First-principles data

When HfTi2 [C2/m] is calculated with DFT-PBEsol, the density of states within about 0.2 eV of the Fermi level is 1.606 states/eV per atom.
We ran PET-MAD-S 1.6 (machine-learned potential) on a neutral vacancy (VSi) in BC8 Si (32-atom cell, from the pure elements) and found that its defect formation energy is 2.33 eV. Measurements on Si (Fd-3m) find a vacancy formation energy of 3.6 eV (error 0.5 eV).
When a two-dimensional (2D) nanosheet of rhombohedral Sb₂Se₃ (3 layers) is calculated with PBE+D3(BJ), the ionization potential is 5.07 eV. In experiments on Sb2Se3 (orthorhombic, Pbnm setting, Pnma), the ionisation energy is 5.13 eV ((100) face, XPS valence band edge and secondary electron cut-off).
When the (10-10) surface of MgZnSe2 [P63mc] (7.2 Å film) is calculated with hybrid DFT (HSE06), the ionization potential is 6.56 eV.
When a (11-20)-oriented AuGaPAs surface [R3m] (7.8 Å film) is calculated with DFT-PBE, the surface energy is 0.39 J/m².
We ran r²SCAN+D3(BJ) on a two-dimensional (2D) nanosheet of NbSnS₃Se [Cm] (2 layers) and found that its calculated band gap is 0.00 eV.
We ran WC on the (100) surface of Fe5Ni2 [C2/m] (12.2 Å film) (remark: doubtful: it includes the strain energy of another functional's geometry) and found that its surface energy is 2.66 J/m².
We ran Stillinger-Weber (force field) on Hg₂STe [Pmn2₁] and found that its highest zone-centre vibration of the computed cell is 336.6 cm⁻¹.
When a neutral Al monovacancy (VAl) (site 2 of 2) in InGaAl₂O₆ [Cm] (30-atom cell, from the pure elements) is calculated with DFT (LDA), the defect formation energy is 11.93 eV.
When a neutral Si monovacancy (VSi) in SiGe [Imm2] (32-atom cell, Ge-rich) is calculated with DFT-PBEsol, the defect formation energy is 2.70 eV.
When a (11-20)-oriented CuPt-ordered Ga₂AsSb surface [R3m] (10.4 Å film) is calculated with DFT-PBEsol, the electron affinity is 4.24 eV.
We ran DFT (r2SCAN) on MoTaV2O8 [Cm] and found that its net moment is 0.42 μB per atom.
When Li₃Ag [Fm-3m] is calculated with DFT-PBEsol (remark: doubtful: the cell and its end members may not have kept one structure), the energy of mixing from Li and Ag in the Im-3m structure is -132.4 meV/atom.
We ran DFT (LDA) on a neutral Se monovacancy (VSe) (3-fold site) in BiSbSeTe₂ [P1] (30-atom cell, from the pure elements) and found that its defect formation energy is 1.60 eV.
We ran PET-MAD-S 1.6 (machine-learned potential) on a Nb substitutional on W (NbW) in WGeSi [I4mm] (1 in 9) and found that its substitution energy is -0.86 eV.
We ran DFT (LDA) on a two-dimensional (2D) nanosheet of Sc₂Sb₂Se₄TeS (remark: doubtful) and found that its electron affinity is 3.98 eV.
We ran PBE+D3(BJ) on a P substitutional on Se (PSe) (site 2 of 2) in Ga₄TeSe₂S [P3m1] (25% P) and found that its calculated gap between filled and empty levels is 0.000 eV.
We ran PBE0@PBE on a sheet of Sn2SSe3 [P21/m] (2 layers) and found that its calculated band gap is 2.16 eV.
When a Sb substitutional on Sn (SbSn) in CdTi₂SnO₆ [R3] (1 in 4) is calculated with DFT-PBE (remark: doubtful: it includes the strain energy of another functional's geometry), the substitution energy is 1.84 eV.
When ZnSnSbP [Cc] is calculated with DFT-PBEsol, the volume is 26.3 Å³ per atom.
We ran SevenNet-l3i5+D3(BJ) (machine-learned potential) on a neutral Sc monovacancy (VSc) in ScInGaN₃ [Imm2] (under -2.4% of biaxial strain in the (001) plane ({001} on the underlying tetragonal axes), 30-atom cell, from the pure elements) and found that its defect formation energy is 9.36 eV.
When a (0001)-oriented InCu₃O₂ surface [R-3m] (9.7 Å film) is calculated with BLYP, the density of states within about 0.2 eV of the Fermi level is 0.043 states/eV per atom.
We ran PBEsol+D3(BJ) on a (11-20)-oriented anti-CdCl2-type Cs₂O surface (18.6 Å film) and found that its ionization potential is 2.23 eV.
We ran DFT-PBE on CsYCdTe₂Se [Cmcm] and found that its calculated band gap is 1.55 eV.